Relaxed structures from a DFT study of Fe on Hf's site in HfO2 (P42/nmc)

They can include metastable forms and reference structures, such as a clean host or a free molecule. Learned potentials proposed many of the starting structures, and made any amorphous part.

A periodic cell (FeHf19O40, charge -1, net moment 5 μB), relaxed in HSE06 with forces of up to 0.19 eV/Å left:
60
Lattice="3.5764 7.1528 -5.2019 3.5764 7.1528 5.2019 7.1528 -3.5764 -5.2019" pbc="T T T"
O 9.854 2.754 -8.073
O 8.036 4.452 -7.537
Hf 6.303 4.458 -6.482
Hf 9.907 4.483 -6.505
O 6.313 2.7 -5.483
O 9.786 2.659 -5.484
O 6.268 6.25 -5.504
O 9.796 6.305 -5.5
O 13.408 9.809 -5.461
O 8.024 0.875 -4.921
O 4.43 4.435 -4.937
O 8.074 4.484 -4.921
O 11.648 8.036 -4.928
O 8.01 8.073 -4.911
Hf 8.057 -0.918 -3.911
Hf 4.467 2.661 -3.895
Hf 8.05 2.679 -3.91
Hf 4.473 6.22 -3.903
Hf 8.04 6.275 -3.911
Hf 11.602 6.257 -3.913
Hf 11.625 9.831 -3.888
Hf 8.049 9.865 -3.905
O 6.255 6.024 -2.951
O 6.266 10.07 -2.951
O 6.28 -0.993 -2.884
O 2.662 2.61 -2.904
O 9.847 2.622 -2.871
O 6.252 2.745 -2.872
O 9.819 6.361 -2.885
O 9.819 9.767 -2.868
O 4.502 0.903 -2.312
O 8.003 0.924 -2.312
O 4.41 4.444 -2.319
O 8.098 4.446 -2.314
O 7.918 8.04 -2.295
O 4.605 8.054 -2.297
O 11.64 8.068 -2.334
O 8.113 11.65 -2.319
Hf 2.687 0.891 -1.317
Hf 6.265 0.947 -1.27
Hf 9.834 4.411 -1.271
Hf 2.645 4.477 -1.282
Hf 6.253 4.539 -1.331
Fe 6.261 8.044 -1.291
Hf 9.768 8.029 -1.304
Hf 6.27 11.55 -1.329
O 2.676 2.686 -0.301
O 6.267 2.704 -0.259
O 9.879 6.207 -0.297
O 6.267 6.365 -0.313
O 6.255 9.723 -0.313
O 0.933 0.861 0.29
O 4.514 4.5 0.266
O 8.025 4.476 0.273
O 8.271 8.039 0.332
O 4.251 8.051 0.332
Hf 4.477 6.275 1.303
Hf 8.073 6.255 1.289
O 6.281 6.333 2.296
O 4.445 8.039 2.89

A periodic cell (FeHf19O40, charge -2, net moment 4 μB), relaxed in HSE06 with forces of up to 0.24 eV/Å left:
60
Lattice="3.5764 7.1528 -5.2019 3.5764 7.1528 5.2019 7.1528 -3.5764 -5.2019" pbc="T T T"
O 9.84 2.68 -8.082
O 8.071 4.48 -7.514
Hf 9.934 4.491 -6.532
Hf 6.329 4.455 -6.441
O 6.362 2.654 -5.514
O 9.742 2.703 -5.514
O 6.28 6.288 -5.488
O 9.789 6.284 -5.528
O 13.439 9.766 -5.471
O 8.059 8.081 -4.954
O 8.111 0.863 -4.873
O 4.545 4.439 -4.919
O 7.992 4.496 -4.875
O 11.524 8.057 -4.892
Hf 8.067 -0.952 -3.917
Hf 4.426 2.658 -3.898
Hf 8.048 2.68 -3.897
Hf 4.476 6.243 -3.895
Hf 11.607 6.248 -3.93
Hf 8.028 6.307 -3.915
Hf 8.042 9.842 -3.897
Hf 11.622 9.831 -3.879
O 6.284 -0.883 -2.903
O 2.645 2.627 -2.874
O 6.228 2.691 -2.9
O 9.869 2.678 -2.898
O 6.253 6.028 -2.939
O 9.814 6.254 -2.903
O 9.83 9.841 -2.878
O 6.266 10.067 -2.939
O 8.002 8.038 -2.39
O 4.517 8.055 -2.393
O 4.476 0.918 -2.335
O 8.037 0.992 -2.267
O 4.397 4.423 -2.303
O 8.062 4.382 -2.27
O 11.603 8.043 -2.311
O 8.123 11.672 -2.302
Hf 2.685 0.891 -1.339
Hf 6.26 0.959 -1.289
Hf 9.836 4.399 -1.29
Hf 6.221 4.531 -1.344
Hf 9.739 8.02 -1.332
Hf 6.298 11.558 -1.341
Hf 2.617 4.479 -1.24
Fe 6.259 8.043 -1.231
O 2.668 2.646 -0.284
O 6.242 2.747 -0.269
O 9.891 6.228 -0.326
O 6.291 6.232 -0.229
O 6.236 9.855 -0.229
O 0.889 0.853 0.246
O 4.403 4.495 0.284
O 8.155 4.454 0.309
O 4.3 8.043 0.296
O 8.225 8.046 0.298
Hf 4.515 6.277 1.3
Hf 8.064 6.263 1.273
O 6.296 6.317 2.326
O 4.469 8.027 2.865

A periodic cell (FeHf19O40, charge -3, net moment 3 μB), relaxed in HSE06:
60
Lattice="3.5764 7.1528 -5.2019 3.5764 7.1528 5.2019 7.1528 -3.5764 -5.2019" pbc="T T T"
O 9.809 2.552 -8.098
O 8.134 4.545 -7.498
Hf 9.953 4.501 -6.525
Hf 6.359 4.46 -6.434
O 6.455 2.625 -5.563
O 9.65 2.734 -5.559
O 6.32 6.317 -5.467
O 9.745 6.283 -5.545
O 13.463 9.703 -5.478
O 8.076 8.131 -5.017
O 4.673 4.418 -4.915
O 8.152 0.845 -4.831
O 7.948 4.516 -4.829
O 11.355 8.064 -4.848
Hf 8.072 -1.015 -3.959
Hf 8.022 6.373 -3.955
Hf 4.36 2.654 -3.896
Hf 8.046 2.68 -3.888
Hf 4.469 6.221 -3.884
Hf 11.602 6.249 -3.912
Hf 11.624 9.83 -3.899
Hf 8.05 9.867 -3.885
O 6.324 -0.74 -2.912
O 6.185 2.662 -2.933
O 9.909 2.704 -2.933
O 6.275 6.053 -2.926
O 9.774 6.109 -2.91
O 6.243 10.042 -2.929
O 9.863 9.977 -2.901
O 2.624 2.674 -2.812
O 4.418 8.008 -2.51
O 8.104 8.088 -2.508
O 4.438 0.924 -2.371
O 4.39 4.428 -2.313
O 11.539 7.984 -2.3
O 8.127 11.668 -2.31
O 8.067 1.112 -2.209
O 8.03 4.257 -2.208
Hf 6.196 4.528 -1.388
Hf 6.321 11.559 -1.387
Hf 2.681 0.891 -1.336
Hf 6.256 0.977 -1.319
Hf 9.84 4.38 -1.317
Hf 9.723 8.008 -1.32
Hf 2.582 4.477 -1.233
Fe 6.267 8.041 -1.109
O 2.63 2.619 -0.266
O 6.218 2.807 -0.277
O 9.94 6.228 -0.344
O 6.325 6.078 -0.104
O 6.202 10.005 -0.107
O 0.875 0.803 0.183
O 4.277 4.517 0.283
O 4.286 8.036 0.277
O 8.241 8.051 0.281
O 8.328 4.446 0.36
Hf 4.58 6.281 1.305
Hf 8.068 6.259 1.295
O 6.315 6.268 2.39
O 4.504 8.018 2.829

A periodic cell (FeHf19O40, charge -4), relaxed in HSE06:
60
Lattice="3.5764 7.1528 -5.2019 3.5764 7.1528 5.2019 7.1528 -3.5764 -5.2019" pbc="T T T"
O 9.809 2.503 -8.127
O 8.132 4.518 -7.506
Hf 9.937 4.509 -6.582
Hf 6.348 4.439 -6.414
O 6.481 2.581 -5.583
O 9.62 2.783 -5.582
O 9.65 6.27 -5.599
O 13.423 9.713 -5.496
O 6.3 6.326 -5.427
O 8.066 8.161 -5.066
O 4.638 4.389 -4.902
O 8.231 0.853 -4.803
O 7.871 4.513 -4.806
O 11.37 8.018 -4.849
Hf 8.053 -1.039 -3.99
Hf 8.038 6.404 -3.987
Hf 4.309 2.594 -3.862
Hf 8.047 2.683 -3.886
Hf 4.511 6.211 -3.863
Hf 11.696 6.191 -3.851
Hf 11.622 9.835 -3.934
Hf 8.001 9.882 -3.86
O 6.315 -0.677 -2.953
O 9.933 2.777 -2.95
O 9.781 6.05 -2.953
O 6.162 2.594 -2.948
O 6.306 6.055 -2.912
O 6.207 10.04 -2.909
O 9.86 10.015 -2.926
O 2.649 2.818 -2.683
O 4.341 8.006 -2.602
O 8.17 8.089 -2.597
O 4.42 0.887 -2.379
O 4.435 4.474 -2.282
O 11.538 8.006 -2.303
O 8.081 11.617 -2.281
O 8.086 1.16 -2.195
O 8.011 4.215 -2.198
Hf 6.212 4.552 -1.363
Hf 9.732 8.007 -1.382
Hf 6.303 11.539 -1.359
Hf 2.681 0.894 -1.312
Hf 6.273 0.977 -1.327
Hf 9.823 4.387 -1.327
Hf 2.59 4.501 -1.214
O 10.031 6.248 -0.399
O 6.26 2.805 -0.293
O 2.648 2.614 -0.223
O 6.327 6.127 -0.092
O 6.196 9.963 -0.091
Fe 6.262 8.045 0.021
O 0.882 0.78 0.133
O 8.223 8.038 0.174
O 4.3 8.056 0.17
O 4.307 4.551 0.298
O 8.312 4.5 0.356
Hf 4.632 6.348 1.336
Hf 7.974 6.324 1.354
O 6.288 6.124 2.519
O 4.521 8.057 2.82

A periodic cell (FeHf19O40, charge -3, net moment 1 μB), relaxed in HSE06 with forces of up to 0.11 eV/Å left:
60
Lattice="3.5764 7.1528 -5.2019 3.5764 7.1528 5.2019 7.1528 -3.5764 -5.2019" pbc="T T T"
O 9.798 2.501 -8.105
O 8.153 4.552 -7.499
Hf 9.944 4.502 -6.543
Hf 6.352 4.457 -6.428
O 9.67 2.761 -5.552
O 9.719 6.271 -5.554
O 6.415 2.607 -5.547
O 13.432 9.719 -5.485
O 6.308 6.321 -5.447
O 8.063 8.139 -5.05
O 4.643 4.423 -4.918
O 11.366 8.043 -4.852
O 8.187 0.865 -4.829
O 7.902 4.506 -4.825
Hf 8.076 -1.02 -3.971
Hf 8.022 6.386 -3.964
Hf 4.351 2.669 -3.871
Hf 8.049 2.686 -3.879
Hf 4.489 6.234 -3.865
Hf 11.623 6.252 -3.861
Hf 11.624 9.833 -3.925
Hf 8.033 9.861 -3.866
O 6.323 -0.675 -2.929
O 6.175 2.634 -2.929
O 9.92 2.746 -2.936
O 6.289 6.049 -2.922
O 9.777 6.044 -2.93
O 9.873 10.033 -2.902
O 6.232 10.055 -2.929
O 2.633 2.785 -2.761
O 4.344 8.012 -2.573
O 8.182 8.087 -2.57
O 4.413 0.912 -2.391
O 4.417 4.449 -2.305
O 11.519 7.981 -2.303
O 8.1 11.662 -2.304
O 8.068 1.146 -2.204
O 8.028 4.231 -2.201
Hf 6.208 4.529 -1.382
Hf 6.307 11.562 -1.379
Hf 2.684 0.894 -1.311
Hf 6.253 0.974 -1.325
Hf 9.846 4.391 -1.325
Hf 9.734 8.017 -1.335
Hf 2.589 4.49 -1.231
O 9.967 6.248 -0.354
O 2.632 2.625 -0.253
O 6.242 2.799 -0.278
O 6.332 6.098 -0.114
Fe 6.261 8.042 -0.149
O 6.193 9.985 -0.125
O 0.88 0.803 0.148
O 4.357 8.044 0.223
O 8.164 8.043 0.227
O 4.296 4.52 0.284
O 8.321 4.474 0.359
Hf 4.595 6.27 1.337
Hf 8.049 6.26 1.348
O 6.311 6.167 2.452
O 4.534 8.036 2.807

A periodic cell (FeHf19O40, charge -3, net moment 3 μB), relaxed in HSE06 with forces of up to 0.12 eV/Å left:
60
Lattice="3.5764 7.1528 -5.2019 3.5764 7.1528 5.2019 7.1528 -3.5764 -5.2019" pbc="T T T"
O 9.836 2.636 -8.078
O 8.096 4.496 -7.476
Hf 9.972 4.498 -6.568
Hf 6.352 4.455 -6.397
O 9.723 6.269 -5.552
O 6.425 2.612 -5.53
O 9.665 2.756 -5.533
O 6.288 6.324 -5.454
O 13.45 9.712 -5.462
O 8.076 8.122 -5.005
O 4.659 4.426 -4.902
O 8.197 0.86 -4.8
O 7.897 4.508 -4.801
O 11.347 8.066 -4.819
Hf 8.071 -0.997 -3.942
Hf 4.374 2.649 -3.896
Hf 8.051 2.684 -3.864
Hf 4.499 6.235 -3.871
Hf 11.623 6.248 -3.902
Hf 8.028 6.365 -3.942
Hf 11.625 9.837 -3.86
Hf 8.024 9.861 -3.873
O 6.315 -0.818 -2.909
O 6.189 2.675 -2.905
O 9.91 2.696 -2.907
O 6.282 6.033 -2.916
O 9.784 6.186 -2.909
O 9.837 9.886 -2.874
O 6.241 10.067 -2.916
O 2.64 2.669 -2.795
O 4.496 8.022 -2.48
O 8.027 8.075 -2.481
O 4.458 0.906 -2.369
O 4.383 4.446 -2.302
O 11.578 8.021 -2.272
O 8.142 11.659 -2.304
O 8.05 1.088 -2.197
O 8.051 4.283 -2.201
Hf 6.199 4.516 -1.39
Hf 9.701 8.023 -1.367
Hf 6.326 11.581 -1.388
Hf 2.688 0.895 -1.343
Hf 6.255 0.979 -1.277
Hf 9.845 4.389 -1.277
Hf 2.594 4.488 -1.195
Fe 6.251 8.047 -0.996
O 2.652 2.619 -0.251
O 6.218 2.808 -0.259
O 9.945 6.253 -0.349
O 6.323 6.07 -0.101
O 6.197 10.025 -0.102
O 0.861 0.822 0.199
O 4.279 4.519 0.303
O 4.275 8.05 0.268
O 8.242 8.047 0.266
O 8.322 4.453 0.38
Hf 4.577 6.295 1.308
Hf 8.057 6.273 1.296
O 6.31 6.281 2.405
O 4.491 8.042 2.835

A periodic cell (FeHf19O40, charge -4, net moment 2 μB), relaxed in HSE06:
60
Lattice="3.5764 7.1528 -5.2019 3.5764 7.1528 5.2019 7.1528 -3.5764 -5.2019" pbc="T T T"
O 9.809 2.569 -8.126
O 8.127 4.549 -7.505
Hf 9.944 4.482 -6.598
Hf 6.361 4.451 -6.412
O 6.438 2.583 -5.575
O 9.557 2.76 -5.599
O 9.6 6.26 -5.637
O 6.336 6.337 -5.462
O 13.42 9.687 -5.495
O 8.068 8.173 -5.071
O 4.717 4.422 -4.917
O 8.185 0.84 -4.818
O 7.854 4.501 -4.796
O 11.23 8.026 -4.837
Hf 8.085 -1.059 -3.995
Hf 8.06 6.405 -4.005
Hf 4.314 2.603 -3.938
Hf 8.029 2.673 -3.9
Hf 4.523 6.2 -3.86
Hf 11.708 6.204 -3.88
Hf 11.626 9.799 -3.94
Hf 8.052 9.883 -3.876
O 6.335 -0.724 -2.963
O 9.933 2.699 -2.959
O 9.785 6.043 -2.953
O 6.141 2.646 -2.94
O 6.335 6.054 -2.933
O 6.239 10.048 -2.939
O 9.882 10.013 -2.917
O 2.676 2.813 -2.71
O 4.413 8.012 -2.557
O 8.18 8.092 -2.585
O 4.421 0.883 -2.419
O 4.411 4.54 -2.306
O 11.551 8.007 -2.32
O 8.136 11.639 -2.333
O 8.042 1.154 -2.215
O 8.044 4.178 -2.196
Hf 6.317 11.621 -1.484
Hf 6.214 4.523 -1.432
Hf 9.751 7.988 -1.37
Hf 2.698 0.894 -1.342
Hf 6.237 0.977 -1.325
Hf 9.855 4.38 -1.331
Hf 2.59 4.485 -1.218
O 10.05 6.217 -0.41
O 2.61 2.606 -0.253
O 6.218 2.83 -0.287
Fe 6.222 8.144 -0.177
O 6.335 6.026 -0.097
O 6.172 10.165 -0.107
O 0.875 0.759 0.142
O 4.198 8.025 0.218
O 8.253 7.974 0.212
O 4.232 4.536 0.286
O 8.383 4.463 0.364
Hf 4.636 6.302 1.308
Hf 8.04 6.229 1.351
O 6.314 6.167 2.464
O 4.535 8.027 2.797

A periodic cell (FeHf19O40, charge -3, net moment 5 μB), relaxed in HSE06 with forces of up to 0.10 eV/Å left:
60
Lattice="3.5764 7.1528 -5.2019 3.5764 7.1528 5.2019 7.1528 -3.5764 -5.2019" pbc="T T T"
O 9.811 2.804 -8.096
O 7.939 4.44 -7.553
Hf 9.867 4.535 -6.653
Hf 6.251 4.465 -6.337
O 9.44 6.344 -5.805
O 6.327 2.574 -5.462
O 9.774 2.786 -5.462
O 6.381 6.335 -5.471
O 13.364 9.656 -5.427
O 11.495 7.982 -4.973
O 8.06 8.239 -5
O 8.168 0.892 -4.866
O 7.934 4.467 -4.871
O 4.72 4.419 -4.669
Hf 7.988 -1.028 -4.067
Hf 4.492 2.432 -4.052
Hf 8.109 6.383 -4.066
Hf 8.049 2.678 -3.881
Hf 11.626 9.834 -3.901
Hf 11.866 6.285 -3.803
Hf 4.54 6.19 -3.719
Hf 7.978 9.9 -3.719
O 6.211 -1.126 -3.142
O 9.887 6.489 -3.142
O 6.416 6.108 -2.9
O 9.862 9.713 -2.893
O 6.102 9.985 -2.898
O 9.94 2.597 -2.819
O 6.158 2.77 -2.817
O 2.907 2.858 -2.726
O 4.478 0.788 -2.416
O 4.53 7.999 -2.402
O 7.992 8.093 -2.399
O 7.91 1.014 -2.325
O 8.191 4.356 -2.331
O 11.735 8.077 -2.348
O 4.496 4.85 -2.004
O 8.025 11.242 -2.005
Hf 2.684 0.892 -1.366
Hf 6.403 4.594 -1.359
Fe 6.261 8.045 -1.4
Hf 9.807 7.978 -1.449
Hf 6.119 11.496 -1.357
Hf 6.194 1.094 -1.237
Hf 9.905 4.266 -1.237
Hf 2.694 4.471 -1.134
O 10.235 6.168 -0.604
O 2.567 2.6 -0.267
O 6.31 2.858 -0.223
O 6.192 6.253 -0.147
O 6.33 9.838 -0.145
O 0.887 0.696 0.199
O 8.176 4.532 0.226
O 8.38 7.812 0.203
O 4.143 8.28 0.202
O 4.224 4.519 0.534
Hf 4.454 6.506 1.148
Hf 7.811 6.23 1.397
O 6.039 6.08 2.475
O 4.467 8.15 2.784

A periodic cell (FeHf19O40, charge -4), relaxed in HSE06 with forces of up to 0.11 eV/Å left:
60
Lattice="3.5764 7.1528 -5.2019 3.5764 7.1528 5.2019 7.1528 -3.5764 -5.2019" pbc="T T T"
O 9.837 2.201 -8.343
O 8.225 4.435 -7.663
Hf 6.313 4.492 -6.512
Hf 9.851 4.749 -6.391
O 9.503 2.776 -5.789
O 13.7 9.738 -5.694
O 6.495 2.69 -5.609
O 6.048 6.247 -5.516
O 9.652 6.542 -5.316
O 8.011 4.651 -4.991
O 11.671 8.123 -5.027
O 8.003 0.807 -4.896
O 4.587 4.302 -4.892
O 7.619 8.035 -4.727
Hf 8.101 2.73 -4.058
Hf 4.479 6.254 -4.026
Hf 11.608 6.287 -4.024
Hf 7.987 9.843 -3.912
Hf 8.087 -0.969 -3.757
Hf 11.563 9.793 -3.798
Hf 4.363 2.614 -3.692
Hf 8.061 6.342 -3.713
O 9.905 3.005 -3.202
O 9.779 10.221 -2.97
O 6.333 2.664 -2.94
O 6.192 6.018 -2.9
O 9.922 6.013 -2.864
O 6.226 -0.679 -2.806
O 2.512 2.732 -2.723
O 6.288 9.805 -2.708
O 4.176 7.881 -2.561
O 8.268 1.159 -2.407
O 8.04 4.451 -2.35
O 8.351 8.051 -2.427
O 11.41 8.097 -2.372
O 8.012 11.798 -2.292
O 4.451 4.235 -2.19
O 4.494 1.197 -2.063
Hf 9.91 4.346 -1.46
Hf 6.479 0.98 -1.444
Hf 6.268 4.482 -1.351
Hf 2.59 4.496 -1.321
Fe 5.289 8.841 -1.282
Hf 2.697 0.945 -1.175
Hf 6.316 11.399 -1.164
Hf 9.785 7.959 -1.088
O 6.096 2.638 -0.25
O 9.778 6.1 -0.256
O 2.633 2.743 -0.151
O 6.337 6.041 -0.061
O 6.348 9.744 0.027
O 0.924 0.952 0.218
O 8.173 4.24 0.154
O 4.32 8.014 0.222
O 4.214 4.566 0.336
O 8.342 8.005 0.521
Hf 8.099 6.053 1.148
Hf 4.689 6.258 1.394
O 6.489 6.261 2.432
O 4.613 7.9 2.834

A periodic cell (FeHf19O40, charge +2, net moment 2 μB), relaxed in DD-RSH-CAM with forces of up to 0.11 eV/Å left:
60
Lattice="3.5764 7.1528 -5.2019 3.5764 7.1528 5.2019 7.1528 -3.5764 -5.2019" pbc="T T T"
O 9.811 2.711 -8.006
O 10.088 6.063 -7.925
O 8.051 4.605 -7.488
Hf 6.281 4.438 -6.5
Hf 9.818 4.521 -6.341
O 6.227 6.239 -5.549
O 6.199 2.714 -5.42
O 9.819 2.659 -5.393
O 13.382 9.909 -5.402
O 9.751 6.358 -5.342
O 7.981 0.984 -4.997
O 4.309 4.422 -4.973
O 11.735 7.998 -4.955
O 7.894 8.123 -4.962
O 8.083 4.492 -4.914
Hf 8.132 -0.782 -4.029
Hf 4.545 2.662 -3.911
Hf 4.425 6.208 -3.901
Hf 7.999 6.355 -3.947
Hf 11.653 9.827 -3.936
Hf 8.126 9.864 -3.876
Hf 4.674 -0.91 -3.761
Hf 8.083 2.725 -3.843
Hf 11.483 6.243 -3.783
O 6.245 6.044 -2.89
O 6.281 9.953 -2.926
O 9.873 2.65 -2.808
O 6.251 2.707 -2.814
O 9.893 9.833 -2.812
O 9.723 6.256 -2.742
O 8.052 0.977 -2.392
O 4.393 4.357 -2.375
O 11.623 7.974 -2.362
O 8.054 8.071 -2.42
O 8.123 11.685 -2.371
O 4.617 0.785 -2.347
O 8.066 4.319 -2.281
O 4.652 7.781 -2.122
Hf 2.728 0.897 -1.384
Hf 6.233 4.341 -1.357
Hf 6.298 11.764 -1.357
Hf 6.37 0.882 -1.278
Hf 2.659 4.554 -1.311
Fe 6.545 8.03 -1.326
Hf 9.83 8.062 -1.272
Hf 9.791 4.531 -1.241
O 6.18 9.763 -0.71
O 6.094 6.323 -0.576
O 2.55 2.73 -0.419
O 6.3 2.605 -0.198
O 9.864 6.28 -0.138
O 4.524 4.456 0.228
O 8.03 8.003 0.202
O 7.934 4.54 0.295
O 4.207 8.086 0.405
O 0.94 0.892 0.472
Hf 4.428 6.261 1.289
O 6.263 9.597 2.047
O 6.292 6.422 2.063
O 4.423 8.094 2.999

A periodic cell (FeHf19O40, charge +1, net moment 3 μB), relaxed in DD-RSH-CAM with forces of up to 0.15 eV/Å left:
60
Lattice="3.5764 7.1528 -5.2019 3.5764 7.1528 5.2019 7.1528 -3.5764 -5.2019" pbc="T T T"
O 9.877 2.827 -8.105
O 7.943 4.428 -7.611
Hf 6.21 4.445 -6.51
Hf 9.722 4.474 -6.547
O 6.242 2.675 -5.485
O 9.856 2.696 -5.487
O 6.257 6.227 -5.518
O 9.77 6.259 -5.495
O 13.431 9.798 -5.494
O 8.031 0.94 -5.03
O 4.472 4.437 -5.035
O 8.068 4.43 -5.027
O 11.589 8.055 -4.989
O 7.964 8.059 -4.738
Hf 8.05 -0.799 -3.971
Hf 4.51 6.148 -3.951
Hf 8.053 6.167 -3.97
Hf 8.011 9.949 -3.96
Hf 4.478 2.708 -3.93
Hf 8.049 2.685 -3.904
Hf 11.641 6.307 -3.882
Hf 11.622 9.833 -3.931
O 6.284 6.056 -2.959
O 6.243 10.019 -2.955
O 6.307 -1.119 -2.913
O 2.711 2.593 -2.887
O 9.842 2.61 -2.896
O 6.256 2.741 -2.891
O 9.796 6.469 -2.911
O 9.788 9.668 -2.905
O 7.971 0.899 -2.404
O 4.435 4.469 -2.424
O 8.131 4.453 -2.401
O 11.731 8.078 -2.411
O 8.088 11.617 -2.425
O 4.531 0.799 -2.256
O 4.622 8.007 -1.941
O 7.898 8.054 -1.918
Hf 6.282 4.535 -1.393
Hf 6.244 11.564 -1.395
Hf 2.689 0.895 -1.308
Hf 2.734 4.506 -1.31
Hf 9.951 8.049 -1.344
Hf 6.289 0.931 -1.242
Hf 9.811 4.438 -1.242
Fe 6.258 8.051 -0.855
O 2.687 2.718 -0.316
O 6.238 2.722 -0.291
O 9.906 6.259 -0.291
O 6.278 6.236 -0.24
O 6.244 9.864 -0.239
O 4.471 4.511 0.167
O 8.079 4.463 0.214
O 8.027 8.029 0.327
O 4.497 8.067 0.318
O 0.977 0.881 0.473
Hf 4.469 6.239 1.273
Hf 8.036 6.212 1.321
O 6.235 6.335 2.317
O 4.418 8.123 2.946

A periodic cell (FeHf19O40, net moment 4 μB), relaxed in DD-RSH-CAM with forces of up to 0.11 eV/Å left:
60
Lattice="3.5764 7.1528 -5.2019 3.5764 7.1528 5.2019 7.1528 -3.5764 -5.2019" pbc="T T T"
O 9.847 2.776 -8.051
O 8.061 4.525 -7.493
Hf 10.023 4.474 -6.548
Hf 6.33 4.431 -6.439
O 6.268 6.285 -5.562
O 6.164 2.642 -5.462
O 9.933 2.717 -5.462
O 13.346 9.854 -5.451
O 9.833 6.201 -5.396
O 4.398 4.487 -4.97
O 8.132 0.937 -4.891
O 7.966 4.424 -4.892
O 8.087 8.04 -4.903
O 11.644 7.993 -4.877
Hf 8.131 -0.873 -3.917
Hf 4.465 2.7 -3.94
Hf 7.968 6.233 -3.916
Hf 4.45 6.258 -3.923
Hf 8.072 9.832 -3.924
Hf 11.626 9.833 -3.931
Hf 8.05 2.68 -3.812
Hf 11.505 6.254 -3.807
O 2.653 2.487 -3.024
O 6.207 5.874 -3.04
O 6.315 10.218 -3.04
O 9.874 2.603 -2.88
O 6.225 2.761 -2.88
O 6.381 -0.981 -2.801
O 9.718 6.344 -2.802
O 9.827 9.741 -2.849
O 4.325 4.353 -2.355
O 8.198 11.74 -2.355
O 4.58 0.85 -2.305
O 8.006 0.98 -2.278
O 8.095 4.385 -2.281
O 7.807 8.04 -2.29
O 11.614 7.991 -2.291
O 4.716 8.052 -2.288
Hf 2.685 0.892 -1.445
Hf 6.182 4.426 -1.416
Hf 6.342 11.665 -1.415
Hf 9.652 8.039 -1.347
Hf 6.3 0.854 -1.195
Hf 2.615 4.504 -1.237
Hf 9.8 4.506 -1.195
Fe 6.261 8.045 -1.01
O 6.142 6.276 -0.464
O 6.376 9.815 -0.463
O 2.679 2.651 -0.359
O 6.328 2.66 -0.249
O 9.841 6.313 -0.194
O 4.546 4.45 0.232
O 0.857 0.897 0.301
O 8.027 4.521 0.323
O 7.985 7.998 0.276
O 4.532 8.093 0.278
Hf 4.482 6.237 1.261
Hf 8.171 6.26 1.394
O 6.293 6.454 2.176
O 4.367 8.09 2.899

A periodic cell (FeHf19O40, charge -1, net moment 5 μB), relaxed in DD-RSH-CAM with forces of up to 0.22 eV/Å left:
60
Lattice="3.5764 7.1528 -5.2019 3.5764 7.1528 5.2019 7.1528 -3.5764 -5.2019" pbc="T T T"
O 9.853 2.753 -8.078
O 8.035 4.452 -7.532
Hf 6.302 4.457 -6.481
Hf 9.907 4.482 -6.507
O 6.312 2.699 -5.487
O 9.786 2.66 -5.488
O 6.268 6.25 -5.508
O 9.798 6.303 -5.504
O 13.409 9.81 -5.466
O 8.025 0.875 -4.916
O 4.431 4.437 -4.931
O 8.073 4.483 -4.917
O 11.646 8.037 -4.923
O 8.011 8.073 -4.907
Hf 8.056 -0.918 -3.911
Hf 4.467 2.662 -3.894
Hf 8.05 2.679 -3.911
Hf 4.472 6.222 -3.902
Hf 8.042 6.275 -3.912
Hf 11.603 6.257 -3.914
Hf 11.625 9.831 -3.888
Hf 8.05 9.863 -3.904
O 6.255 6.027 -2.953
O 6.266 10.068 -2.953
O 6.278 -0.993 -2.89
O 2.663 2.61 -2.908
O 9.847 2.623 -2.876
O 6.252 2.744 -2.877
O 9.82 6.361 -2.891
O 9.82 9.768 -2.873
O 4.502 0.904 -2.309
O 8.004 0.924 -2.307
O 4.411 4.446 -2.314
O 8.097 4.446 -2.309
O 7.92 8.039 -2.29
O 4.603 8.055 -2.293
O 11.64 8.068 -2.329
O 8.112 11.648 -2.315
Hf 2.687 0.891 -1.317
Hf 6.265 0.946 -1.27
Hf 9.834 4.413 -1.271
Hf 2.646 4.477 -1.281
Hf 6.253 4.539 -1.33
Fe 6.261 8.043 -1.291
Hf 9.768 8.03 -1.306
Hf 6.269 11.551 -1.328
O 2.676 2.685 -0.304
O 6.266 2.704 -0.264
O 9.877 6.209 -0.302
O 6.266 6.363 -0.318
O 6.256 9.725 -0.318
O 0.933 0.862 0.293
O 4.513 4.498 0.272
O 8.026 4.476 0.278
O 8.268 8.039 0.335
O 4.254 8.05 0.334
Hf 4.477 6.274 1.304
Hf 8.071 6.254 1.289
O 6.28 6.334 2.292
O 4.446 8.038 2.894

A periodic cell (FeHf19O40, charge -2, net moment 4 μB), relaxed in DD-RSH-CAM with forces of up to 0.12 eV/Å left:
60
Lattice="3.5764 7.1528 -5.2019 3.5764 7.1528 5.2019 7.1528 -3.5764 -5.2019" pbc="T T T"
O 9.837 2.674 -8.087
O 8.068 4.482 -7.507
Hf 9.927 4.489 -6.536
Hf 6.321 4.46 -6.446
O 6.356 2.658 -5.517
O 9.749 2.701 -5.516
O 6.284 6.29 -5.489
O 9.795 6.281 -5.53
O 13.44 9.77 -5.478
O 8.057 8.079 -4.953
O 8.11 0.865 -4.872
O 4.548 4.445 -4.909
O 7.993 4.494 -4.874
O 11.526 8.058 -4.888
Hf 8.065 -0.952 -3.913
Hf 4.427 2.664 -3.898
Hf 8.048 2.679 -3.894
Hf 4.474 6.247 -3.892
Hf 11.614 6.248 -3.93
Hf 8.03 6.308 -3.91
Hf 8.043 9.841 -3.891
Hf 11.624 9.832 -3.88
O 6.279 -0.88 -2.911
O 2.648 2.626 -2.876
O 6.229 2.692 -2.904
O 9.866 2.677 -2.904
O 6.254 6.037 -2.937
O 9.819 6.25 -2.911
O 9.835 9.846 -2.885
O 6.264 10.057 -2.937
O 8.025 8.042 -2.397
O 4.495 8.051 -2.399
O 4.477 0.92 -2.332
O 8.035 0.987 -2.265
O 4.402 4.428 -2.294
O 8.064 4.386 -2.268
O 11.606 8.041 -2.305
O 8.118 11.668 -2.294
Hf 2.683 0.89 -1.341
Hf 6.26 0.953 -1.291
Hf 9.838 4.404 -1.29
Hf 6.226 4.527 -1.343
Hf 9.747 8.023 -1.334
Hf 6.296 11.561 -1.342
Hf 2.622 4.474 -1.244
Fe 6.26 8.044 -1.24
O 2.665 2.645 -0.286
O 6.239 2.741 -0.275
O 9.885 6.231 -0.328
O 6.285 6.215 -0.227
O 6.24 9.872 -0.226
O 0.892 0.855 0.247
O 4.4 4.49 0.292
O 8.153 4.453 0.313
O 4.309 8.04 0.296
O 8.216 8.048 0.299
Hf 4.515 6.271 1.304
Hf 8.058 6.261 1.271
O 6.295 6.318 2.323
O 4.467 8.025 2.869
